DFT results

| Crystal | Space group | System | Functional | Remark | Result | lab value |
|---|---|---|---|---|---|---|
| platinum palladium nickel silicide PtPd2NiSi4 | Pm | [010] axis strained uniaxially by +2% | PBEsol | - | electronic DOS in a window of about ±0.2 eV centered on the Fermi energy 0.256 states/eV per atom; strain energy per atom 1.690 meV/atom; longitudinal stress in uniaxial tension (+) or compression (−) 2.100 GPa | - |
| Ba2BiSbS6 | C2/m | [100] axis strained uniaxially by +4.5% | PBE | doubtful | electronic DOS in a window of about ±0.2 eV centered on the Fermi energy 0.177 states/eV per atom | - |
| CuPt-ordered Ga2SbAs | R3m | - | LAK | doubtful | electronic DOS in a window of about ±0.2 eV centered on the Fermi energy 0.009 states/eV per atom | - |
| ordered Mo0.25W0.75 | Fm-3m | - | LDA (VWN) | - | electronic DOS in a window of about ±0.2 eV centered on the Fermi energy 0.532 states/eV per atom | - |
| Ag5NBr2 | R-3m | - | PBEsol | - | electronic DOS in a window of about ±0.2 eV centered on the Fermi energy 0.230 states/eV per atom | - |
| TaSi2Ge3 | P3m1 | - | PBE | - | electronic DOS in a window of about ±0.2 eV centered on the Fermi energy 0.644 states/eV per atom | - |
| SbVAs2Br2 | P-6m2 | - | PBE+D3(BJ) | - | electronic DOS in a window of about ±0.2 eV centered on the Fermi energy 0.441 states/eV per atom; spin polarisation near the Fermi level 24.75 %; highest spin moment of any atom 0.807 μ_B | - |
| B19 TiPt | Pmma | - | PBE | - | electronic DOS in a window of about ±0.2 eV centered on the Fermi energy 1.019 states/eV per atom; mean magnitude of the group velocity on the Fermi surface 3.370 10⁵ m/s; energy relative to the CsCl-type phase -140.7 meV/atom | - |
| ZrTaGe2 | Pmmm | - | LDA | doubtful: the average over energy may be far from the value at the Fermi level itself, and can even change the other way | electronic DOS in a window of about ±0.2 eV centered on the Fermi energy 0.525 states/eV per atom | - |
| L10 iron palladium | - | at 5 GPa | r2SCAN | - | electronic DOS in a window of about ±0.2 eV centered on the Fermi energy 0.592 states/eV per atom; mean magnitude of the group velocity on the Fermi surface 5.179 10⁵ m/s; spin polarisation near the Fermi level -57.78 %; highest spin moment of any atom 3.197 μ_B | FePd (P4/mmm) at ambient pressure: ordered moment 3.01 μB (for Fe, extrapolated from room temperature to 0 K, by neutron diffraction) |
| TiWN2 | R-3m | at 6 GPa | r2SCAN | - | electronic DOS in a window of about ±0.2 eV centered on the Fermi energy 0.490 states/eV per atom; mean magnitude of the group velocity on the Fermi surface 6.133 10⁵ m/s | - |
| intermetallic CoNi | Pm-3m | - | PBEsol | - | electronic DOS in a window of about ±0.2 eV centered on the Fermi energy 1.752 states/eV per atom; mean magnitude of the group velocity on the Fermi surface 2.068 10⁵ m/s; spin polarisation near the Fermi level -84.33 %; highest spin moment of any atom 1.651 μ_B; total energy with respect to the P4/nmm structure 165.5 meV/atom | CoNi (alloy, Fm-3m): ordered moment 1.8 μB (for Co, neutron diffuse scattering) |
| Pt3Ni3Ge2Si | Pm | -1.5% biaxial strain in the (001) plane | PBE | - | electronic DOS in a window of about ±0.2 eV centered on the Fermi energy 0.256 states/eV per atom | - |
| tantalum vanadium carbide TaVC2 | P-6m2 | - | PBE | - | electronic DOS in a window of about ±0.2 eV centered on the Fermi energy 0.479 states/eV per atom | - |
| intermetallic Fe3Co | Cmmm | - | TPSS | - | electronic DOS in a window of about ±0.2 eV centered on the Fermi energy 0.864 states/eV per atom; mean magnitude of the group velocity on the Fermi surface 3.392 10⁵ m/s; spin polarisation near the Fermi level 4.21 %; highest spin moment of any atom 2.342 μ_B | - |
| copper bismuth hydride CuBiH4 | Cmmm | at 2 GPa | PBE+D3(BJ) | - | electronic DOS in a window of about ±0.2 eV centered on the Fermi energy 0.231 states/eV per atom | - |
| iridium platinum silicide IrPtSi2 | Pmn21 | [100] axis strained uniaxially by +0.5% | PBE | - | electronic DOS in a window of about ±0.2 eV centered on the Fermi energy 0.134 states/eV per atom; strain energy per atom 0.247 meV/atom; longitudinal stress in uniaxial tension (+) or compression (−) 1.053 GPa | - |
| Al2Rh | P4/mmm | +4.5% shear strain between [100] and [001] | RPBE | - | electronic DOS in a window of about ±0.2 eV centered on the Fermi energy 0.430 states/eV per atom; mean magnitude of the group velocity on the Fermi surface 7.023 10⁵ m/s; strain energy per atom 5.674 meV/atom; shear stress 2.406 GPa | - |
| Cd3ZnN | Pm-3m | - | PBE | - | electronic DOS in a window of about ±0.2 eV centered on the Fermi energy 0.473 states/eV per atom | - |
| strontium titanium ruthenium oxide Sr2TiRuO6 | P4/mmm | under biaxial strain of +0.8% in the (001) plane | r2SCAN | - | electronic DOS in a window of about ±0.2 eV centered on the Fermi energy 0.137 states/eV per atom | - |
| Nb3V3Mn2 | R3m | - | PBE | - | electronic DOS in a window of about ±0.2 eV centered on the Fermi energy 1.084 states/eV per atom | - |
| Nb2Al2CN3 | Cmmm | using the Nb2V2CN3 cell parameters | r2SCAN | - | electronic DOS in a window of about ±0.2 eV centered on the Fermi energy 0.254 states/eV per atom | - |
| GaAlNAs | P3m1 | -1.6% biaxial strain in the (0001) plane | RPBE | - | electronic DOS in a window of about ±0.2 eV centered on the Fermi energy 0.147 states/eV per atom | - |
| palladium selenide Pd4Se | P-421c | - | PBE | - | electronic DOS in a window of about ±0.2 eV centered on the Fermi energy 0.492 states/eV per atom | - |
| Sr2RuSnO6 | I4/m | at 2.5 GPa | PBEsol | - | electronic DOS in a window of about ±0.2 eV centered on the Fermi energy 0.495 states/eV per atom; spin polarisation near the Fermi level -99.58 %; highest spin moment of any atom 1.045 μ_B | - |
| intermetallic RuIr | P4/mmm | - | PBE | - | electronic DOS in a window of about ±0.2 eV centered on the Fermi energy 0.936 states/eV per atom; mean magnitude of the group velocity on the Fermi surface 6.862 10⁵ m/s | - |
| Ba2Ti2N3F3 | Cm | - | LDA | doubtful | electronic DOS in a window of about ±0.2 eV centered on the Fermi energy 0.241 states/eV per atom | - |
| NiFe | Pmmn | - | r2SCAN | - | electronic DOS in a window of about ±0.2 eV centered on the Fermi energy 0.718 states/eV per atom; mean magnitude of the group velocity on the Fermi surface 3.458 10⁵ m/s; spin polarisation near the Fermi level -61.93 %; highest spin moment of any atom 2.820 μ_B | Fe0.5Ni0.5 (alloy, Fm-3m): ordered moment 2.6 μB (for Fe, neutron diffraction and magnetometry) |
| intermetallic Ni2GaAl2 | P3m1 | - | PBEsol | - | electronic DOS in a window of about ±0.2 eV centered on the Fermi energy 0.269 states/eV per atom | - |
| intermetallic Fe2PtPdNi2 | P2/m | applied [001]–[010] shear of +0.75% | PBE | - | electronic DOS in a window of about ±0.2 eV centered on the Fermi energy 0.865 states/eV per atom; spin polarisation near the Fermi level -57.91 %; highest spin moment of any atom 2.901 μ_B; strain energy per atom 0.141 meV/atom; shear stress 0.466 GPa | - |
| hafnium | Fm-3m | - | PBEsol | - | electronic DOS in a window of about ±0.2 eV centered on the Fermi energy 1.419 states/eV per atom; mean magnitude of the group velocity on the Fermi surface 4.809 10⁵ m/s; polycrystalline shear modulus in the Voigt-Reuss-Hill approximation 48.49 GPa; E_VRH 126.7 GPa; single-crystal elastic constant C11 148.6 GPa; single-crystal elastic constant C12 89.18 GPa | Hf (hcp, P63/mmc): shear modulus 55.8 GPa; Hf (hexagonal, P63/mmc): Young's modulus 138 GPa (298 K) |
| SrHg2As2 | P-3m1 | - | SCAN | - | electronic DOS in a window of about ±0.2 eV centered on the Fermi energy 0.065 states/eV per atom | - |